DFT results

HSE06 gives ZnIn4P4Se [R3m] a calculated lowest direct band-gap energy E_dir of 1.315 eV and a harmonic average of the effective mass of holes over crystal directions of 0.229 m₀.

PBEsol predicts that NaRbZnS2 [P3m1] has a calculated lowest direct band-gap energy E_dir of 1.011 eV.

HSE06 gives Li5HBr3F [Cm] a calculated lowest direct band-gap energy E_dir of 5.333 eV.

RS-DDH predicts that Ca2CO4 [Pnma] has a calculated lowest direct band-gap energy E_dir of 7.146 eV.

Experimentally, Sc2S3 (Fddd) has a band gap of 2.53 eV (powder, diffuse reflection spectroscopy). HSE06 gives Sc2S3 [C2/m] a calculated lowest direct band-gap energy E_dir of 2.322 eV.

HISS predicts that Pb2SnSTe2 [P3m1] (at 1.5 gigapascals) has a calculated lowest direct band-gap energy E_dir of 0.736 eV.

HSE06 gives K3NaSe2 [P-4m2] (on the lattice of K3NaTe2) a calculated lowest direct band-gap energy E_dir of 2.468 eV.

r²SCAN predicts that Ga7N3Sb4 [R3] has a calculated lowest direct band-gap energy E_dir of 0.399 eV.

Measurements on unstrained CuInS2 (I-42d) find a band gap of 1.55 eV (bulk). B3LYP gives chalcopyrite CuInS2 [I-42d] (-3% (100) biaxial strain, out-of-plane dimension fixed) a calculated lowest direct band-gap energy E_dir of 1.561 eV, a strain energy of 17.82 meV atom⁻¹ and an average of the two in-plane principal stresses (tension taken as positive) of -4.505 GPa.

HSE06 gives KTlIn2Cl4 [P2/m] (fixed RbTlIn2Cl4 cell) a calculated lowest direct band-gap energy E_dir of 2.871 eV.

DSH predicts that KInO2 [P6_3/mmc] has a calculated lowest direct band-gap energy E_dir of 5.285 eV.

GW (G₀W₀@HSE06) predicts that InAlPAs [Pmm2] (-1.5% [001] uniaxial strain) has a calculated lowest direct band-gap energy E_dir of 1.919 eV.